Computed values

LaN2PaSe [No. 8]
functional: r2SCAN+rVV10
volume: 19.4 Å³/atom

PdSr [No. 225], nonmagnetic calculation
functional: r2SCAN meta-GGA
volume: 29.2 Å³/atom

BeInN [No. 129]
functional: r2SCAN+rVV10
volume: 13.2 Å³/atom

GaHfOs2 [No. 225]
functional: r2SCAN meta-GGA
volume: 15.5 Å³/atom

double perovskite Ca2InNbO6
functional: r2SCAN meta-GGA
volume: 12.5 Å³/atom
experiment: volume 12.52 Å³/atom (diffraction)

Cu2Se4TiTl2 [No. 132]
functional: r2SCAN meta-GGA
volume: 24.6 Å³/atom

BaFe2HoO5 [No. 123]
functional: DFT (PBEsol)
volume: 12.2 Å³/atom
experiment: volume 12.95 Å³/atom (diffraction)

Br2GeIRb [No. 38]
functional: r2SCAN+rVV10
volume: 36.2 Å³/atom

As2CsCu3Na2 [No. 166]
functional: r2SCAN+rVV10
volume: 23.4 Å³/atom

H2PdSr [No. 123]
functional: r2SCAN meta-GGA
volume: 13.6 Å³/atom

HgPbY [No. 139]
functional: r2SCAN meta-GGA
volume: 26.7 Å³/atom

Be7NbO9F [P2]
functional: r2SCAN meta-GGA
volume: 8.4 Å³/atom

Ba2O3Pb [No. 2]
functional: r2SCAN+rVV10
volume: 20.1 Å³/atom

BCa3N4 [No. 123]
functional: DFT (PBEsol)
volume: 13.9 Å³/atom

Nb3Ta [No. 225]
functional: r2SCAN meta-GGA
volume: 18.0 Å³/atom

AuNaTe [No. 62]
functional: r2SCAN+rVV10
volume: 27.4 Å³/atom
experiment: AuNaTe (P63/mmc): volume 25.54 Å³/atom (diffraction)